DFT results

* orthorhombic intermetallic PtCuAl₄ [Cmme], (110) surface plane, 6.6 Å film: r2SCAN+rVV10 (remark: doubtful: it includes the strain energy of another functional's geometry) surface energy 1.4 J/m2
* Heusler TiRu₂Al: GGA-PBEsol lattice constant a 6.024 Å
* orthorhombic GeS, 2D sheet, 1 layer: rVV10 electron affinity 3.4 eV; vs observed: GeS (Pnma): electron affinity = 4.11 eV (photoemission ionisation energy minus band gap)
* monoclinic TlInBi₂F₈ (thallium indium bismuth fluoride) [Cm]: GGA-PBEsol mean electron mass 0.83 m_e
* orthorhombic Sr₂SnS₄ (strontium tin sulfide) [Ama2], Cl-for-S substitution (Cl_{S}) (5-fold site), 6.25% Cl: HSE06@PBE calculated widest gap near the Fermi level 1.320 eV, calculated gap between filled and empty levels 0.849 eV, net spin moment of the cell 1 μB, largest spin moment on one atom 0.190 μB
* Si₂Ge₄As₃P₃, 2D sheet: GGA-PBE mean distance to the nearest neighbour 2.373 Å, height between the outermost atoms 4.972 Å, lattice constant a 3.688 Å, lattice constant b 21.51 Å, mean distance from Ge to its 4 nearest neighbours 2.441 Å, mean distance from Si to its 4 nearest neighbours 2.358 Å
* theta-TaN, (112̄0) surface plane, 8.9 Å film: LDA density of states within about 0.2 eV of the Fermi level 0.530 states/eV per atom
* monoclinic Zn₂GeP₂Cl₂ [C2]: HSE06@PBE calculated smallest direct gap 0.939 eV
* rhombohedral Ga₂NAs [R3m], (112̄0) surface plane, 3.6 Å film: GGA-PBE ionization energy 5.4 eV
* HgZnS2 [P3m1], (11-20) surface, 3.9 Å film: GGA-PBEsol ionization energy 6.1 eV
* Ni2Cu5 [C2/m], (100) surface, 8.2 Å film: GGA-PBEsol surface energy 2.1 J/m2
* Al₆TeSe₃S₂, 2D sheet: HSE06@PBE calculated band gap 2.7 eV
* trigonal Hg₃SeTe₂ [P3m1], (112̄0) surface plane, 9.0 Å film: PET-OMAD-S (machine-learned potential) surface energy 0.1 J/m2
* monoclinic W₂MoGe₃Si₃ [Cm], (010) surface plane, 7.0 Å film: GGA-PBE density of states within about 0.2 eV of the Fermi level 0.743 states/eV per atom
* SnGe [P3m1], neutral Sn vacancy (site 1 of 4), 32-atom cell, Ge-rich: PET-OMAD-S (machine-learned potential) defect formation energy 2.4 eV
* trigonal intermetallic CoPtNi [P3m1], (112̄0) surface plane, 5.3 Å film: SevenNet-l3i5 (machine-learned potential) surface energy 1.9 J/m2
* orthorhombic Mg₅ZnSe₆ (magnesium zinc selenide) [Cmmm], Br-for-Se substitution (Br_{Se}) (site 4 of 4), 16.7% Br: GGA-PBE lattice constant a 5.483 Å, lattice constant b 16.90 Å, lattice constant c 5.545 Å, mean distance from the doped site to its 6 nearest neighbours 2.845 Å, change in volume per atom 3.853 %
* Mg2CdZn3O6 [P3m1], H substituting for O (site 3 of 6), 1 in 18: GGA-PBE substitution energy 4.7 eV
* cubic intermetallic RuFe [Pm3̄m], (110) surface plane, 6.3 Å film: GGA-PBE net moment 1.6 μB/atom
* MgZnO₂ (magnesium zinc oxide), thin (112̄0)-oriented layer, about 8 Å thick ({110} on the underlying cubic axes): GGA-PBE ionization energy 4.7 eV
* trigonal Ga₃AsSb₂ [P3m1], Te-for-Sb substitution (Te_{Sb}) (site 1 of 2), 1 in 8: GGA-PBE lattice constant a 4.320 Å, lattice constant c 10.53 Å, mean distance from the doped site to its 4 nearest neighbours 2.778 Å, change in volume per atom 1.591 %
* orthorhombic TiTaC (titanium tantalum carbide) [Imma], neutral missing Ta atom (v_{Ta}), 24-atom cell, from the pure elements: PET-OMAD-S (machine-learned potential) defect formation energy 4.5 eV
* ZnTe (zinc telluride), (110) surface plane, 17.3 Å film: GGA-PBEsol electron affinity 3.6 eV; vs observed: ZnTe (zincblende, F-43m): electron affinity = 3.53 eV (300 K)
* tetragonal ScInN₂ (scandium indium nitride) [P4/mmm]: r²SCAN shear modulus (Hill average) 126.7 GPa, Young's modulus (Hill average) 313.3 GPa, elastic constant C11 395.3 GPa, elastic constant C12 76.36 GPa, elastic constant C13 131.8 GPa